First-principles data

[r²SCAN] YBi2O4Cl in P4/mmm: V/N = 16.7 Å3/atom [expt.: volume 16.46 Å³/atom (diffraction)]
[PBEsol] Ni27CrSi26 in Pm-3m: V/N = 11.0 Å3/atom
[r2SCAN+rVV10] Ga2Al4O8(O2) in Pnnm: V/N = 11.9 Å3/atom
[r²SCAN] Ru3P2 in P-3m1: V/N = 13.8 Å3/atom
[r²SCAN] NaPd2S3 in P-3m1: V/N = 20.4 Å3/atom
[r²SCAN] CeMgPd in P-62m: V/N = 23.3 Å3/atom [expt.: volume 23.25 Å³/atom (diffraction)]
[r²SCAN] Ir2AlO6 in P321: V/N = 9.9 Å3/atom
[r²SCAN] Al3Zr5N in P63/mcm: V/N = 18.4 Å3/atom
[r2SCAN+rVV10] LiAgGa2 in I-4m2: V/N = 15.8 Å3/atom
[r²SCAN] Al3V2 in C2/m: V/N = 14.3 Å3/atom
[HSE06] Ga2SiTe in I-42d: V/N = 26.0 Å3/atom
[r²SCAN] Pt2Ca2Si in C2/c: V/N = 20.6 Å3/atom
[PBEsol] Zr6Ni2N in C2/m: V/N = 17.4 Å3/atom
[r²SCAN] Ti32Ga7N24S in P-6m2, nonmagnetic calculation: V/N = 11.1 Å3/atom
[r²SCAN] Cu7Y3Si4 in C2/m: V/N = 15.6 Å3/atom
[r²SCAN] Sc2Rh3In in P-3m1: V/N = 16.4 Å3/atom
[r²SCAN] Zr5N4 in I4/m: V/N = 13.5 Å3/atom
[r²SCAN] Cd2Rb2TeO6 in C2/m: V/N = 16.7 Å3/atom
[r²SCAN] InCu2BSe4 in I-42m: V/N = 20.4 Å3/atom
[r²SCAN] calcium metaniobate in C2/m: V/N = 13.8 Å3/atom [expt.: CaNb2O6 (Pbcn): volume 12.41 Å³/atom (diffraction)]
[r²SCAN] AlRhPr in Pnma: V/N = 20.6 Å3/atom
[r²SCAN] CaRh3B2 in P6/mmm: V/N = 13.0 Å3/atom [expt.: volume 12.98 Å³/atom (diffraction)]
[r²SCAN] Co8Rh15WS32 in R-3m: V/N = 17.0 Å3/atom
[r²SCAN] Ga2TiO5 in Cmcm: V/N = 11.1 Å3/atom
[r²SCAN] HfSr7N6 in Pbcn: V/N = 20.1 Å3/atom
[r2SCAN+U] TcCoBi2O6 in C2/c: V/N = 12.8 Å3/atom
[r²SCAN] lead zinc niobate in Cm: V/N = 13.7 Å3/atom
[r²SCAN] Ni2CuSi4 in R-3m: V/N = 13.1 Å3/atom
[r2SCAN+U+rVV10] ferric titanate in Cmcm: V/N = 11.4 Å3/atom [expt.: volume 11.32 Å³/atom (diffraction)]
[r²SCAN] Tb3PSe2 in Immm: V/N = 23.7 Å3/atom
[r²SCAN] Ni2ThGe2 in I4/mmm: V/N = 16.8 Å3/atom
[r2SCAN+rVV10] SrCu2Al3 in Cmcm: V/N = 18.1 Å3/atom